Relaxed structures from a DFT study of Ta on Si's site in HfSiO4 (I41/amd)

They can include metastable forms and reference structures, such as a clean host or a free molecule. Learned potentials proposed many of the starting structures, and made any amorphous part.

A periodic cell (Hf42O168Si41Ta, charge -1), relaxed in r2SCAN with forces of up to 0.17 eV/Å left:
252
Lattice="-13.1625 0 5.9708 -6.5812 -13.1625 0 3.2906 3.2906 14.927" pbc="T T T"
O -4.5 -8.241 0.313
Si -3.287 -4.935 0.744
O -6.928 -10.251 0.85
O -3.283 -6.152 1.821
O -3.292 -3.718 1.822
O -9.898 -12.74 1.853
Ta -6.589 -11.51 2.24
Si -6.581 -4.938 2.234
Hf -3.283 -1.637 2.241
O -5.355 -8.198 2.626
O -1.222 -1.665 2.626
O -7.789 -8.259 2.667
O -5.364 -1.647 2.657
O -11.953 -11.504 3.333
O -7.795 -4.933 3.316
O -5.362 -4.935 3.312
O -7.85 -11.168 3.625
Si -6.553 -8.244 3.731
Hf -9.867 -4.941 3.729
Hf -3.288 -4.934 3.723
Si -6.581 -1.644 3.734
Hf -9.868 -11.515 3.797
O -3.285 -7.005 4.148
O -9.857 -2.863 4.13
O -3.292 -2.863 4.149
O -9.932 -9.436 4.16
O -9.861 -7.007 4.152
O -3.278 -0.432 4.165
O -13.161 -9.442 4.816
O -13.152 -7.015 4.811
O -6.583 -7.001 4.796
O -6.584 -2.863 4.81
O -6.585 -0.428 4.814
O -6.455 -9.405 4.878
O -0.124 -0.468 4.878
Hf -13.179 -11.517 5.229
Si -9.877 -8.221 5.232
Hf -13.157 -4.947 5.229
Hf -6.581 -4.94 5.217
Si -9.869 -1.653 5.217
Si -3.296 -1.653 5.237
Hf -6.587 -11.517 5.33
O -17.635 -11.396 5.571
O -11.082 -4.937 5.635
O -8.652 -4.929 5.637
O -4.505 -4.933 5.631
O -2.07 -4.93 5.632
O -15.234 -11.52 5.653
O -11.114 -11.518 5.663
O -8.683 -11.571 5.755
O -15.232 -8.225 6.299
O -11.086 -8.212 6.321
O -8.652 -8.244 6.303
O -4.481 -8.196 6.335
O -11.082 -1.705 6.291
O -2.1 -1.673 6.339
O -8.655 -1.639 6.298
O -4.521 -1.644 6.306
Si -16.476 -11.493 6.718
Hf -13.162 -8.23 6.723
Hf -6.566 -8.221 6.715
Si -9.868 -4.93 6.717
Si -3.288 -4.932 6.707
Hf -13.159 -1.636 6.658
Hf -6.591 -1.646 6.72
O -19.404 -12.779 6.832
Si -9.921 -11.529 6.769
O -13.168 -10.3 7.143
O -13.161 -6.16 7.131
O -6.584 -6.15 7.121
O -13.148 -3.729 7.12
O -6.585 -3.719 7.126
O -6.586 0.427 7.14
O -6.6 -10.289 7.178
O 0 0.42 7.178
O -16.433 -10.293 7.821
O -9.915 -10.302 7.834
O -9.866 -6.15 7.795
O -3.277 -6.146 7.787
O -9.867 -3.719 7.802
O -3.3 -3.72 7.793
O -9.908 0.434 7.781
O -3.358 0.423 7.849
Si -13.176 -11.52 8.221
Hf -16.458 -8.232 8.208
Hf -9.868 -8.225 8.219
Hf -3.283 -8.22 8.21
Si -13.158 -4.935 8.204
Si -6.583 -4.935 8.202
Hf -9.889 -1.63 8.208
Hf -3.3 -1.645 8.222
Si -0.008 1.647 8.239
O -14.377 -8.224 8.627
O -11.943 -8.225 8.631
O -7.8 -8.217 8.626
O -5.362 -8.218 8.628
O -5.375 -1.651 8.626
O -1.22 -1.651 8.629
O -11.952 -1.616 8.638
O -7.806 -1.649 8.618
O -14.384 -11.53 9.304
O -11.96 -11.514 9.306
O -14.376 -4.938 9.283
O -11.942 -4.944 9.286
O -7.796 -4.937 9.286
O -5.365 -4.94 9.275
O -1.228 1.64 9.309
O 1.219 1.651 9.294
O -18.488 -11.868 9.59
Si -13.162 -8.226 9.706
Si -6.582 -8.223 9.702
Hf -9.868 -4.932 9.7
Hf -3.284 -4.924 9.676
Si -13.187 -1.627 9.702
Si -6.594 -1.647 9.701
Si 0.003 -1.646 9.7
Hf -3.305 1.648 9.727
Hf -16.471 -11.518 9.761
O -16.468 -9.438 10.133
O -9.867 -9.438 10.132
O -9.868 -7.006 10.119
O -3.282 -6.999 10.095
O -9.879 -2.866 10.121
O -3.296 -2.849 10.104
O -9.818 -0.436 10.127
O -3.294 -0.423 10.134
O -13.161 -9.442 10.787
O -6.588 -9.443 10.776
O -13.16 -7.009 10.783
O -6.587 -7.007 10.78
O -13.16 -2.87 10.765
O -6.593 -2.864 10.778
O -6.586 -0.435 10.787
O -0.003 -0.432 10.78
Si -16.448 -8.217 11.203
Si -9.869 -8.218 11.202
Si -3.291 -8.22 11.165
Hf -13.156 -4.931 11.187
Hf -6.576 -4.939 11.187
Si -9.869 -1.65 11.2
Si -3.291 -1.645 11.199
Hf -6.581 1.643 11.194
Hf -0.006 1.641 11.193
O -15.219 -11.517 11.626
O -11.084 -4.938 11.605
O -8.651 -4.941 11.608
O -4.499 -4.893 11.572
O -2.06 -4.871 11.554
O -4.51 1.649 11.62
O -2.081 1.64 11.617
O -17.652 -11.465 11.719
O -4.517 -8.21 12.226
O -15.223 -8.226 12.273
O -11.086 -8.22 12.278
O -8.655 -8.219 12.283
O -8.659 -1.659 12.288
O -11.092 -1.629 12.272
O -4.509 -1.649 12.276
O -2.073 -1.647 12.274
Si -3.27 -4.891 12.636
Hf -13.155 -8.226 12.69
Hf -6.584 -8.24 12.69
Si -9.869 -4.939 12.685
Hf -6.584 -1.651 12.688
Hf -13.179 -1.649 12.686
Hf 0.003 -1.647 12.683
Si -3.292 1.649 12.697
Si -9.832 1.657 12.73
O -13.152 -10.302 13.106
O -6.608 -10.323 13.07
O -13.148 -6.154 13.095
O -6.56 -6.155 13.103
O -13.151 -3.722 13.09
O -6.59 -3.724 13.085
O -6.575 0.425 13.104
O 0.001 0.418 13.102
O -3.232 -6.128 13.649
O -3.283 -3.698 13.745
O -16.39 -10.294 13.806
O -9.871 -10.297 13.774
O -9.869 -6.153 13.767
O -9.871 -3.722 13.763
O -9.83 0.429 13.794
O -3.292 0.431 13.772
Hf -3.291 -8.225 14.077
Hf -9.864 -8.223 14.19
Si -13.15 -4.937 14.169
Si -6.581 -4.931 14.175
Hf -9.872 -1.65 14.185
Hf -3.291 -1.64 14.186
Si -6.569 1.642 14.182
Si -0.005 1.643 14.172
O -5.403 -8.35 14.528
O -14.37 -8.223 14.591
O -11.94 -8.229 14.595
O -7.806 -8.223 14.611
O -11.943 -1.651 14.595
O -7.795 -1.661 14.596
O -5.366 -1.65 14.59
O -1.214 -1.644 14.592
O -14.37 -4.932 15.237
O -5.368 -4.877 15.248
O 1.215 1.66 15.243
O -11.937 -4.934 15.254
O -7.797 -4.944 15.253
O -7.78 1.64 15.264
O -5.353 1.642 15.261
O -1.217 1.646 15.256
Hf -3.288 -4.945 15.609
Si -6.563 -8.251 15.675
Si -13.157 -8.229 15.673
Hf -9.861 -4.941 15.673
Si -6.578 -1.656 15.675
Hf -9.864 1.636 15.674
Hf -3.284 1.65 15.682
O -16.457 -9.447 16.081
O -9.872 -9.441 16.097
O -9.877 -7.01 16.092
O -9.867 -2.873 16.083
O -3.302 -2.853 16.073
O -9.867 -0.448 16.083
O -3.289 -0.422 16.089
O -13.155 -9.447 16.748
O -13.156 -7.007 16.742
O -6.55 -7.016 16.738
O -13.151 -2.861 16.749
O -6.575 -0.435 16.748
O -6.58 -2.867 16.76
Hf -13.149 -4.932 17.149
Si -9.869 -8.224 17.176
Hf -6.562 -4.953 17.168
Si -9.868 -1.659 17.165
Hf -6.578 1.642 17.16
O -11.095 1.58 17.542
O -11.075 -4.93 17.574
O -8.646 -4.937 17.575
O -8.657 1.6 17.552
O -4.506 1.65 17.581
O -15.227 -8.228 18.197
O -11.093 -8.226 18.249
O -11.085 -1.658 18.243
O -8.651 -1.657 18.244
Si -9.883 1.599 18.617
Hf -13.162 -8.212 18.658
Si -9.86 -4.94 18.657
O -13.131 -6.13 19.036
O -13.158 -3.71 19.069
O -6.6 2.863 19.073
O -9.921 2.839 19.628
O -9.87 0.404 19.721
Si -13.151 -4.935 20.139
O -11.943 -1.646 20.562

A periodic cell (Hf42O168Si41Ta, charge -3), relaxed in r2SCAN with forces of up to 0.13 eV/Å left:
252
Lattice="-13.1625 0 5.9708 -6.5812 -13.1625 0 3.2906 3.2906 14.927" pbc="T T T"
O -4.483 -8.231 0.335
Si -3.286 -4.937 0.748
O -6.816 -12.897 0.971
O -9.847 -12.756 1.792
O -3.289 -6.15 1.828
O -3.293 -3.722 1.828
O -7.326 -9.642 1.891
Ta -6.557 -11.335 1.999
Si -6.58 -4.947 2.232
Hf -3.274 -1.632 2.235
O -5.349 -1.663 2.639
O -5.381 -8.153 2.677
O -1.23 -1.684 2.667
O -7.917 -7.639 2.896
O -11.904 -11.545 3.292
O -7.79 -4.901 3.321
O -5.364 -4.944 3.316
O -7.872 -11.73 3.527
O -5.337 -11.44 3.571
Si -6.636 -8.135 3.735
Hf -9.871 -4.945 3.732
Hf -3.297 -4.936 3.726
Si -6.562 -1.656 3.722
Hf -9.849 -11.518 3.805
O -9.806 -9.41 4.155
O -10.026 -6.965 4.214
O -3.286 -6.991 4.175
O -9.859 -2.886 4.16
O -3.291 -2.876 4.156
O -3.329 -0.449 4.152
O -13.129 -9.437 4.802
O -6.674 -9.378 4.809
O -13.143 -7.018 4.801
O -6.572 -2.866 4.808
O -6.564 -0.45 4.804
O -6.45 -6.98 4.899
O 0.036 -0.476 4.855
Hf -13.26 -11.522 5.184
Hf -6.611 -11.516 5.22
Si -9.885 -8.202 5.243
Hf -13.154 -4.979 5.231
Hf -6.578 -4.932 5.238
Si -3.299 -1.655 5.229
Si -9.861 -1.644 5.214
O -17.595 -11.68 5.458
O -15.157 -11.499 5.478
O -8.652 -4.944 5.647
O -4.503 -4.907 5.645
O -2.066 -4.928 5.646
O -11.097 -11.5 5.658
O -8.667 -11.487 5.75
O -11.094 -4.903 5.658
O -11.088 -8.263 6.338
O -15.217 -8.209 6.304
O -8.666 -8.166 6.323
O -4.483 -8.244 6.339
O -4.506 -1.658 6.32
O -11.089 -1.641 6.281
O -8.658 -1.625 6.309
O -2.079 -1.643 6.308
Hf -13.167 -8.263 6.718
Hf -6.575 -8.215 6.71
Si -9.871 -4.912 6.724
Si -3.285 -4.924 6.719
Hf -13.166 -1.706 6.656
Hf -6.589 -1.621 6.709
Si -9.917 -11.5 6.755
Si -17.386 -11.429 7.062
O -6.581 -10.28 7.142
O -13.155 -6.184 7.137
O -13.173 -3.76 7.132
O -6.586 -3.702 7.137
O -6.585 0.416 7.145
O -13.173 -10.291 7.153
O -6.58 -6.138 7.163
O -0.006 0.418 7.154
O -16.478 -10.259 7.835
O -9.905 -10.291 7.846
O -9.884 -6.131 7.805
O -3.288 -6.144 7.79
O -9.869 -3.695 7.801
O -3.282 -3.714 7.804
O -3.328 0.435 7.829
O -10.013 0.466 7.863
Si -13.193 -11.52 8.205
Si -6.582 -11.508 8.202
Hf -16.468 -8.244 8.232
Hf -9.874 -8.215 8.218
Hf -3.276 -8.228 8.217
Si -13.165 -4.968 8.213
Si -6.579 -4.914 8.22
Hf -9.887 -1.566 8.207
Hf -3.296 -1.638 8.214
O -14.383 -8.219 8.639
O -11.943 -8.22 8.645
O -7.799 -8.22 8.632
O -5.357 -8.222 8.633
O -1.22 -1.654 8.625
O -11.96 -1.637 8.608
O -7.807 -1.628 8.629
O -5.367 -1.646 8.63
O -14.378 -11.524 9.316
O -11.962 -11.515 9.291
O -14.38 -4.96 9.292
O -11.948 -4.949 9.292
O -7.796 -4.914 9.297
O -5.359 -4.914 9.294
O -1.215 1.652 9.289
O 1.222 1.652 9.277
Hf -9.882 -11.51 9.705
Si -13.166 -8.224 9.711
Si -6.578 -8.222 9.705
Hf -9.872 -4.913 9.694
Hf -3.279 -4.938 9.699
Si -13.165 -1.651 9.7
Si -0.001 -1.656 9.701
Si -6.588 -1.638 9.7
Hf -16.46 -11.506 9.777
O -9.861 -9.435 10.132
O -9.862 -6.996 10.118
O -3.288 -7.012 10.077
O -9.883 -2.856 10.123
O -3.29 -2.861 10.12
O -3.287 -0.428 10.12
O -16.425 -9.425 10.157
O -9.854 -0.426 10.156
O -13.16 -9.438 10.793
O -6.581 -9.442 10.78
O -13.159 -7.009 10.794
O -6.589 -6.999 10.779
O -13.155 -2.882 10.772
O -6.583 -2.856 10.777
O -6.58 -0.429 10.787
O 0.001 -0.434 10.77
Hf -13.158 -11.514 11.183
Si -16.441 -8.208 11.22
Si -9.855 -8.212 11.197
Si -3.263 -8.221 11.169
Hf -13.16 -4.936 11.199
Hf -6.572 -4.929 11.197
Si -9.867 -1.652 11.211
Si -3.288 -1.644 11.197
Hf 0.007 1.643 11.178
O -15.21 -11.518 11.645
O -4.497 -4.952 11.596
O -2.069 -4.952 11.592
O -11.084 -4.928 11.606
O -8.651 -4.927 11.604
O -4.499 1.638 11.6
O -2.065 1.64 11.603
O -17.656 -11.527 11.712
O -4.515 -8.205 12.209
O -15.219 -8.205 12.294
O -11.075 -8.216 12.269
O -8.636 -8.214 12.271
O -11.075 -1.659 12.299
O -8.646 -1.656 12.284
O -4.508 -1.633 12.268
O -2.066 -1.637 12.266
Hf -13.146 -8.223 12.703
Hf -6.551 -8.211 12.7
Si -9.866 -4.934 12.683
Si -3.28 -4.947 12.683
Hf 0.003 -1.657 12.683
Hf -13.158 -1.639 12.684
Hf -6.575 -1.639 12.688
Si -9.84 1.639 12.728
Si -3.282 1.638 12.679
O -13.137 -10.298 13.101
O -6.546 -10.305 13.095
O -13.145 -6.148 13.106
O -6.56 -6.128 13.098
O -13.156 -3.718 13.1
O -6.578 -3.707 13.081
O -6.562 0.43 13.098
O -0.002 0.423 13.075
O -9.864 -10.302 13.742
O -9.867 -6.155 13.75
O -3.285 -3.688 13.703
O -16.401 -10.304 13.798
O -3.289 -6.14 13.788
O -9.862 -3.723 13.765
O -9.827 0.418 13.801
O -3.282 0.424 13.758
Hf -3.235 -8.317 14.067
Hf -9.845 -8.229 14.166
Si -13.145 -4.93 14.185
Si -6.573 -4.908 14.181
Hf -9.866 -1.659 14.193
Hf -3.282 -1.657 14.181
Si -6.559 1.646 14.176
Si 0.006 1.631 14.164
O -14.354 -8.222 14.6
O -11.922 -8.229 14.585
O -7.773 -8.234 14.575
O -5.351 -8.162 14.589
O -11.944 -1.659 14.599
O -5.363 -1.652 14.596
O -7.791 -1.642 14.59
O -1.202 -1.633 14.582
O -7.798 -4.928 15.235
O -7.774 1.64 15.249
O -5.337 1.635 15.244
O -1.213 1.638 15.236
O 1.213 1.567 15.24
O -14.368 -4.93 15.253
O -11.924 -4.923 15.255
O -5.369 -4.829 15.261
Hf -3.269 -4.953 15.647
Si -13.131 -8.227 15.684
Si -6.566 -8.216 15.679
Hf -9.837 -4.951 15.674
Si -6.581 -1.646 15.678
Hf -9.852 1.633 15.667
Hf -3.271 1.636 15.663
O -9.808 -9.456 16.039
O -9.808 -7.022 16.044
O -3.252 -2.84 16.039
O -16.445 -9.454 16.079
O -9.857 -2.875 16.083
O -9.876 -0.453 16.085
O -3.283 -0.43 16.084
O -13.123 -9.469 16.717
O -13.111 -6.988 16.721
O -6.564 -0.424 16.746
O -6.633 -7.011 16.765
O -13.165 -2.87 16.753
O -6.63 -2.847 16.766
Si -9.791 -8.242 17.122
Hf -13.144 -4.962 17.172
Hf -6.491 -4.934 17.192
Si -9.868 -1.665 17.167
Hf -6.555 1.651 17.159
O -11.081 1.582 17.541
O -8.642 1.565 17.534
O -11.058 -4.942 17.571
O -8.622 -4.941 17.563
O -4.479 1.633 17.56
O -11.039 -8.242 18.127
O -15.188 -8.193 18.162
O -11.092 -1.678 18.236
O -8.658 -1.646 18.248
Si -9.832 -4.944 18.645
Si -9.857 1.557 18.607
Hf -13.038 -8.241 18.742
O -6.547 2.806 19.009
O -13.153 -6.128 19.05
O -13.153 -3.715 19.079
O -9.847 2.772 19.644
O -9.874 0.357 19.704
Si -13.139 -4.942 20.155
O -11.94 -1.653 20.566

A periodic cell (Hf42O168Si41Ta, charge -2, atomic moments summing to 0.7 μB), relaxed in r2SCAN with forces of up to 0.17 eV/Å left:
252
Lattice="-13.1625 0 5.9708 -6.5812 -13.1625 0 3.2906 3.2906 14.927" pbc="T T T"
O -4.499 -8.191 0.312
Si -3.293 -4.938 0.747
O -6.512 -12.819 0.939
O -6.51 -10.214 0.931
O -10.242 -12.826 1.755
O -3.29 -6.156 1.824
O -3.284 -3.725 1.829
Ta -7.078 -11.513 2.198
Si -6.585 -4.93 2.235
Hf -3.318 -1.624 2.234
O -7.794 -8.337 2.648
O -5.366 -8.219 2.642
O -1.216 -1.537 2.649
O -5.385 -1.698 2.652
O -7.799 -4.931 3.316
O -5.366 -4.927 3.31
O -12.029 -11.519 3.373
Hf -9.926 -11.517 3.53
O -5.423 -11.515 3.476
Si -6.574 -8.248 3.733
Hf -9.871 -4.953 3.728
Hf -3.289 -4.925 3.724
Si -6.591 -1.654 3.735
O -7.956 -11.53 3.896
O -9.885 -9.457 4.127
O -3.285 -6.998 4.146
O -9.86 -2.876 4.135
O -3.313 -0.416 4.123
O -9.855 -7.023 4.157
O -3.277 -2.851 4.152
O -13.166 -9.442 4.816
O -13.175 -7.015 4.818
O -6.598 -6.999 4.783
O -6.595 -2.868 4.814
O -6.584 -0.438 4.816
O -6.54 -9.41 4.874
O 0.043 -0.463 4.874
Hf -13.122 -11.52 5.241
Si -9.866 -8.258 5.223
Hf -13.166 -4.954 5.228
Hf -6.585 -4.943 5.218
Si -9.863 -1.657 5.211
Si -3.291 -1.615 5.216
Hf -6.546 -11.516 5.357
O -17.63 -11.519 5.576
O -11.018 -11.514 5.64
O -11.092 -4.944 5.638
O -8.659 -4.939 5.636
O -4.509 -4.928 5.629
O -2.072 -4.926 5.629
O -15.213 -11.519 5.656
O -8.44 -11.5 6.17
O -8.658 -8.261 6.319
O -15.232 -8.238 6.302
O -11.088 -8.233 6.301
O -4.485 -8.198 6.316
O -11.081 -1.685 6.283
O -8.653 -1.641 6.297
O -4.51 -1.64 6.297
O -2.082 -1.606 6.31
Si -16.459 -11.518 6.709
Hf -13.157 -8.239 6.723
Hf -6.567 -8.236 6.726
Si -9.875 -4.941 6.717
Si -3.289 -4.923 6.704
Hf -13.157 -1.66 6.654
Hf -6.581 -1.643 6.717
Si -9.875 -11.509 6.794
O -13.148 -10.305 7.14
O -13.163 -6.164 7.131
O -6.585 -6.152 7.115
O -13.176 -3.735 7.129
O -6.589 -3.721 7.124
O -6.568 0.428 7.139
O -6.427 -10.263 7.222
O 0.144 0.395 7.22
O -16.502 -10.298 7.783
O -9.873 -6.156 7.795
O -3.277 -6.139 7.781
O -9.872 -3.721 7.793
O -3.292 -3.707 7.783
O -9.921 0.425 7.782
O -10.008 -10.289 7.884
O -3.422 0.429 7.877
Si -13.192 -11.52 8.227
Hf -16.465 -8.237 8.209
Hf -9.868 -8.24 8.227
Hf -3.274 -8.223 8.198
Si -13.163 -4.946 8.208
Si -6.584 -4.939 8.199
Hf -9.887 -1.635 8.203
Hf -3.298 -1.618 8.215
Si 0.02 1.647 8.243
O -14.381 -8.232 8.625
O -11.947 -8.208 8.628
O -7.787 -8.23 8.628
O -5.343 -8.185 8.641
O -11.951 -1.653 8.61
O -5.374 -1.661 8.62
O -7.807 -1.642 8.617
O -1.217 -1.64 8.621
O -14.419 -11.516 9.282
O -11.989 -11.518 9.328
O -14.379 -4.947 9.285
O -11.944 -4.942 9.283
O -7.799 -4.938 9.279
O -5.362 -4.936 9.266
O -1.226 1.646 9.289
O 1.223 1.643 9.34
Hf -16.595 -11.516 9.718
Hf -9.902 -11.507 9.724
Si -13.164 -8.222 9.705
Si -6.568 -8.221 9.711
Hf -9.869 -4.937 9.697
Hf -3.286 -4.921 9.67
Si -13.158 -1.624 9.703
Si -6.591 -1.647 9.697
Si 0 -1.649 9.699
O -16.458 -9.429 10.116
O -9.856 -9.431 10.147
O -9.858 -7.002 10.122
O -3.26 -6.996 10.087
O -9.874 -2.867 10.113
O -3.289 -2.85 10.101
O -9.881 -0.44 10.112
O -3.29 -0.423 10.138
O -13.154 -9.433 10.787
O -6.575 -9.443 10.781
O -13.16 -7.003 10.779
O -6.584 -6.999 10.78
O -13.181 -2.873 10.752
O -6.592 -2.865 10.771
O -6.583 -0.436 10.78
O -0.003 -0.436 10.78
Hf -13.181 -11.514 11.18
Si -16.441 -8.217 11.195
Si -9.857 -8.211 11.213
Si -3.275 -8.218 11.156
Hf -13.159 -4.932 11.188
Hf -6.578 -4.941 11.186
Si -9.872 -1.649 11.193
Si -3.29 -1.646 11.196
Hf 0.004 1.651 11.196
O -15.2 -11.521 11.629
O -11.085 -4.941 11.605
O -8.654 -4.926 11.603
O -4.501 -4.892 11.558
O -2.065 -4.883 11.563
O -2.072 1.64 11.615
O -4.51 1.658 11.619
O -17.616 -11.522 11.671
O -4.492 -8.218 12.22
O -15.219 -8.221 12.272
O -11.07 -8.209 12.284
O -8.637 -8.211 12.287
O -11.076 -1.667 12.286
O -8.652 -1.647 12.27
O -4.508 -1.65 12.271
O -2.075 -1.65 12.276
Si -3.285 -4.895 12.633
Hf -13.127 -8.227 12.695
Hf -6.567 -8.226 12.734
Si -9.868 -4.938 12.685
Hf -13.155 -1.633 12.689
Hf -6.582 -1.642 12.679
Hf -0.001 -1.648 12.68
Si -9.815 1.642 12.714
Si -3.288 1.653 12.69
O -13.145 -10.298 13.104
O -6.576 -10.326 13.086
O -13.15 -6.147 13.093
O -6.575 -6.125 13.081
O -13.156 -3.715 13.085
O -6.562 -3.706 13.084
O -6.569 0.423 13.102
O 0.019 0.41 13.091
O -3.272 -6.129 13.654
O -3.295 -3.696 13.738
O -16.411 -10.302 13.787
O -9.848 -10.298 13.774
O -9.848 -6.15 13.77
O -9.883 -3.719 13.758
O -9.833 0.425 13.794
O -3.308 0.427 13.758
Hf -3.241 -8.226 14.073
Hf -9.756 -8.224 14.206
Si -13.151 -4.929 14.167
Si -6.588 -4.919 14.17
Hf -9.873 -1.653 14.183
Hf -3.295 -1.631 14.179
Si -6.565 1.644 14.174
Si -0.006 1.628 14.171
O -5.311 -8.226 14.505
O -14.354 -8.22 14.583
O -11.91 -8.224 14.59
O -7.683 -8.225 14.584
O -11.937 -1.683 14.607
O -7.796 -1.657 14.591
O -5.365 -1.651 14.591
O -1.22 -1.647 14.594
O -14.371 -4.926 15.236
O -7.818 -4.85 15.226
O -1.236 1.557 15.226
O -11.938 -4.929 15.251
O -5.377 -4.943 15.254
O -7.778 1.641 15.254
O -5.349 1.64 15.255
O 1.205 1.65 15.255
Hf -3.285 -4.921 15.603
Si -13.131 -8.226 15.659
Hf -9.861 -4.939 15.669
Si -6.581 -1.654 15.671
Hf -9.864 1.637 15.672
Hf -3.279 1.649 15.673
Si -6.378 -8.226 15.794
O -16.431 -9.444 16.069
O -9.872 -9.443 16.093
O -9.873 -7.01 16.092
O -9.876 -2.871 16.081
O -3.304 -2.852 16.083
O -9.867 -0.446 16.087
O -3.304 -0.426 16.081
O -13.15 -9.447 16.736
O -13.151 -7.006 16.736
O -6.957 -6.918 16.683
O -6.578 -0.435 16.745
O -13.168 -2.864 16.75
O -6.574 -2.863 16.759
Hf -6.573 1.642 17.149
Si -9.897 -8.227 17.172
Hf -6.606 -4.96 17.164
Hf -13.158 -4.939 17.15
Si -9.871 -1.66 17.164
O -8.642 1.593 17.545
O -11.095 -4.942 17.58
O -8.674 -4.888 17.581
O -11.078 1.6 17.558
O -4.513 1.648 17.581
O -15.209 -8.222 18.19
O -11.124 -8.227 18.236
O -11.087 -1.664 18.243
O -8.655 -1.664 18.244
Si -9.859 1.603 18.619
Hf -13.148 -8.23 18.654
Si -9.882 -4.936 18.662
O -13.162 -6.146 19.057
O -13.148 -3.718 19.063
O -6.581 2.848 19.056
O -9.844 2.839 19.636
O -9.867 0.4 19.717
Si -13.152 -4.934 20.142
O -11.948 -1.653 20.564
